optB86b-vdW gives Mg6SSe5 [C2/m] (remark: doubtful) a mean electron effective mass of 0.30 m_e. HSE06 gives the (100) surface of FeRhCu2 [I-4m2] (3.7 Å film) a work function of 4.48 eV. TM gives the (010) Cr2Ag2SbS6 surface [C2/m] (d_slab = 10.7 Å) a largest spin moment on one atom of 2.754 μB. GFN1-xTB (tight binding) gives Ru6Pt [P-3m1] a bulk modulus of 180 GPa. vdW-DF-cx gives an Au dopant on a Mg site (4-fold site) in tetragonal magnesium orthotitanate (1 out of 8) (remark: doubtful: the moment doesn't fit the electron count, so bands are partly filled on this k-mesh) a net spin moment of the cell of 0.874 μB and a largest spin moment on one atom of 0.379 μB. r2SCAN+SOC gives Mg2PdAu6 [C2/m] a density of states within about 0.2 eV of the Fermi level of 0.280 states/eV per atom. PBEsol+DMFT gives a neutral Hf monovacancy (next to 12 Fe, 3 Hf and 1 Ta) in Hf2ZrTaFe8 [P3m1] (36 atoms per supercell) a largest lasting moment of a d shell in the paramagnet of 1.063 μB and a largest instantaneous moment of a d shell of 2.084 μB. OFR2 predicts that the (11-20) surface of YScPd4Sn2 [R-3m] (6.9 Å film) has a work function of 3.77 eV. HSEsol predicts that silver antimony sulfide [P2/c] has a calculated smallest direct gap of 1.308 eV. In experiments on AgSbS2 (miargyrite, monoclinic, Cc), the band gap is 1.72 eV (powder, diffuse reflectance spectroscopy). r2SCAN+D3(BJ) predicts that a sheet of PtNiS4 [P2/m] (2 layers) has a cleavage energy of 0.45 J/m2. HSE06 gives Ta6Al7 [R-3m] a density of states within about 0.4 eV of the Fermi level of 0.501 states/eV per atom. r2SCAN predicts that Hf2WTiO8 [C2] (remark: doubtful: the cell's symmetry or starting geometry may have kept it from a lower structure) has a lattice constant a of 5.560 Å, a lattice constant b of 10.15 Å and a lattice constant c of 5.555 Å. r2SCAN gives a Ge dopant on a N site in rhombohedral β-CuCNS (1 out of 13) a substitution energy of 3.66 eV. MS1 predicts that Hf5Sb4 [I4/m] has a density of states within about 0.4 eV of the Fermi level of 0.835 states/eV per atom. PBEsol+SOC gives a Zn dopant on a Ni site in ScNi4Au [F-43m] (25% Zn-doped) a density of states within about 0.4 eV of the Fermi level of 0.639 states/eV per atom. r2SCAN gives a Fe dopant on a Mg site in MgTi2O4 [I4_1/amd] (1 out of 4) a lattice constant a of 5.983 Å, a lattice constant c of 8.519 Å, a mean distance from the doped site to its 4 nearest neighbours of 1.934 Å and a change in volume per atom of 0.931 %.